First-principles data

Cs2P2SO5 [Imm2] / LDA (remark: doubtful: it includes the strain energy of another functional's geometry) / enthalpy of formation -2.14 eV per atom
Ni3As2O8 [P-1] / GGA-PBEsol / mean atomic volume 11.6 Å3/atom [experiment: Ni3As2O8 (Cmce): volume 10.51 Å³/atom (diffraction)]
Ga2Ca2O5 [Fmmm, #69] / SCAN+rVV10 / enthalpy of formation -2.69 eV per atom
ordered Ge0.25Si0.75 [R-3m, #166] / HSE / calculated smallest direct gap 1.796 eV